Simulation summary

According to r²SCAN, B1 C1 Co2 La1 (space group I4mm) has a ΔEf of -0.34 eV atom⁻¹.

At the WC level, PtIn2 (space group Fm-3m) shows a ΔEf of -0.49 eV atom⁻¹.

According to r²SCAN, YbPdPtPb (space group P4/mmm) (3 + 3 superlattice) has an average nearest-neighbor distance around Pb (CN = 12) of 3.177 Å.

At the r2SCAN-L level, a 2D form of Al1 Ga1 S1 Se1 (two monolayers stacked with a 180° twist, selenium above selenium) (remark: doubtful) shows an E_vac − E_VBM of 5.06 eV.

According to PBEsol, Bi1 Sb1 Sc3 Te1 (space group P2/c) (periodic 2/2 multilayer) has a density of states within about 0.4 eV of the Fermi energy of 0.425 states/eV per atom.

According to PET-OMAD-S (machine-learned potential), Cu2CdGeSe2S2 (space group P-42m) (2 + 2 superlattice) has an atomic volume of 20.9 A^3/atom.

At the PBEsol level, Co (space group Fm-3m) shows a density of states within about 0.4 eV of the Fermi energy of 1.136 states/eV per atom, a DOS spin polarization near EF of -62.59 %, a maximum spin magnetic moment on a single atom of 1.630 Bohr magnetons, a MCA energy (positive for easy-axis anisotropy) of 0.000 meV atom⁻¹, a MAE density (easy axis if positive) of 0.000 MJ/m³ and a mL (most magnetic element) of 0.068 Bohr magnetons. As measured, Co (Fm-3m) has a magnetic anisotropy constant of -0.12 MJ/m³ (fcc). As measured, Co (cubic close-packed (fcc), nanocrystalline, Fm-3m) has an ordered moment of 1.8 μB (film, 21.6 nm, for Co, 300 K, SQUID magnetometry).

At the DD-PBE0 level, germanium diselenide (space group I-42d) shows a computed E_gap of 2.49 eV. Experimentally, GeSe2 (amorphous) has an optical gap of 2.2 eV (optical absorption).

At the HSE06 level, B1 Mo1 W1 (space group P4/nbm) (periodic 2/2 multilayer) shows a ΔEf of -0.31 eV atom⁻¹.

According to MACE-MPA-0 (machine-learned potential), O4 V1 W1 (space group Pmn21) (periodic 2/2 multilayer) (remark: doubtful: it relaxed to a cell whose proportions differ from the given one's by over 8%) has a bulk elastic modulus of 90 GPa.

At the PET-MAD-S 1.6 (machine-learned potential) level, Au1 Li1 Pd1 (space group P-4m2) (periodic 2/2 multilayer) shows an atomic volume of 17.9 A^3/atom.

According to r²SCAN, Cu2 Ni1 Sr1 (space group R3m) has a density of states within about 0.4 eV of the Fermi energy of 0.504 states/eV per atom.

At the r²SCAN level, Ba2 Cs1 K1 Sb2 (space group P-3m1) (periodic 1/1 multilayer) shows a ΔEf of -1.00 eV atom⁻¹.

At the SOGGA level, Ir2 Ta1 V1 (space group P4/mmm) (periodic 4/4 multilayer) shows a density of states within about 0.4 eV of the Fermi energy of 0.925 states/eV per atom.

According to PBEsol, HfZr2N (space group Cmc21) has a ΔEf of -1.05 eV atom⁻¹.

According to TASK, Cd1 Hg1 Mg4 S2 Se1 Te3 (space group Cm) (periodic 1/1 multilayer) has a hole effective mass (harmonic mean over directions) of 0.398 m₀.

At the PBEsol level, platinum digermanide (space group Pnnm) shows a ΔEf of -0.38 eV atom⁻¹.

At the SevenNet-0 (machine-learned potential) level, Al3 Co2 Cu1 (space group Cmmm) shows a G_VRH of 43.95 GPa, a Hill-averaged Young's modulus of 120.8 GPa, a largest normal-mode wavenumber at the simulation cell's Brillouin-zone center of 313.5 cm⁻¹, a ν_VRH of 0.374, a longitudinal acoustic velocity (polycrystalline average) of 6.048 km s⁻¹ and a transverse sound velocity vt of the polycrystalline aggregate of 2.716 km s⁻¹.

At the TM level, Au1 B4 Mg1 (space group P6/mmm) (periodic 2/2 multilayer) shows a computed E_gap of 0.00 eV.

At the mBJ level, ordered Sn0.5Si0.5O2 (space group Cmmm) shows a threshold energy for strong absorption (10 per micrometer) of 5.841 eV, a reflectivity at 589 nm of 7.975 %, a refractive index n (λ = 589 nm) of 1.787, an absorption index k at 589 nm of 0.000, a refractive index n (λ = 193 nm) of 2.018 and an absorption index k at 193 nm of 0.218.

At the MACE-MPA-0 (machine-learned potential) level, Cu3Li (space group Pm-3m) shows an atomic volume of 12.2 A^3/atom.

According to LDA, Ge1 Si1 Ta2 Ti2 (space group P4mm) (remark: doubtful: it includes the strain energy of another functional's geometry) has a ΔEf of -0.56 eV atom⁻¹.

According to SevenNet-l3i5 (machine-learned potential), Au1 Cu1 Pt1 Ti1 (space group I-4m2) has a bulk elastic modulus of 162 GPa.

At the HSE06 level, Hg1 Se1 Te2 Zn2 (space group C222) shows an atomic volume of 26.0 A^3/atom.

At the PBEsol level, V4Pt (space group R-3m) shows a ΔEf of -0.28 eV atom⁻¹.

According to HSE06, FeReAu2Ga4 (space group Pmm2) (1 + 1 superlattice) has a computed E_gap of 0.00 eV.

According to MS2, Ta1 W2 (space group Fd-3m) (remark: doubtful: it includes the strain energy of another functional's geometry) has a ΔEf of 0.09 eV atom⁻¹.

According to vdW-DF3-opt2, Hf1 Ir1 Si1 (space group Pnma) (remark: doubtful: it includes the strain energy of another functional's geometry) has a ΔEf of -1.08 eV atom⁻¹.

At the PBEsol level, Cu1 Ga2 Hf2 Zn1 Zr2 (space group R-3m) (periodic 2/2 multilayer) shows a computed E_gap of 0.00 eV.

According to HSE06, Ga2 O8 P1 V1 (space group P-4) (periodic 2/2 multilayer) has a computed E_gap of 5.23 eV.

According to rev-vdW-DF2, Ge2 S1 Se3 Sn2 (space group Pm) (periodic 2/2 multilayer) has a hole effective mass (harmonic mean over directions) of 0.314 m₀.

At the MACE-MPA-0 (machine-learned potential) level, MgCdTe2 (space group Pmmn) (2 + 2 superlattice) shows an atomic volume of 28.0 A^3/atom.